First-principles data

rhombohedral LiZn (R-3m), external pressure of 1.5 GPa; PBEsol; volume 13.9 Å³ per atom; vs experiment: LiZn (Fd-3m) at ambient pressure: volume 15.14 Å³/atom (diffraction)
β-tin Si (I41/amd); GFN1-xTB (tight binding); longitudinal speed of sound in a polycrystal 8.688 km/s; transverse speed of sound in a polycrystal 4.921 km/s; elastic Debye temperature 635.9 K; vs experiment: Si (Fd-3m): longitudinal speed of sound 8.97 km/s, transverse speed of sound 5.84 km/s, Debye temperature 645 K (single crystal, 280 K)
wurtzite AlAs; PW91; elastic Debye temperature 379.7 K; vs experiment: AlAs (F-43m): Debye temperature 416 K (single crystal)
In2GaAlP4 (R3m, #160), +2.4% axial strain in the [11-20] direction; TPSS; hole mass (harmonic mean over directions) 0.199 m_e
cubic Hf$_3$N$_4$Zr (Pm-3m); PW91; computed band gap 0.00 eV
orthorhombic La$_3$NbO$_7$ (Cmcm), [100] axis strained by -4.5%, remaining dimensions unchanged; PBE (remark: doubtful); energy relative to the unstrained cell 24.83 meV/atom
Na2La2Ti3O10 (I4/mmm); PET-OMAD-S (machine-learned potential); volume 12.4 Å³ per atom; vs experiment: volume 12.36 Å³/atom (diffraction)
FeSi-type RuSi, under biaxial strain of +2.4% in the (001) plane; SevenNet-0 (machine-learned potential); energy relative to the unstrained cell 7.024 meV/atom; mean in-plane stress, positive in tension 3.645 GPa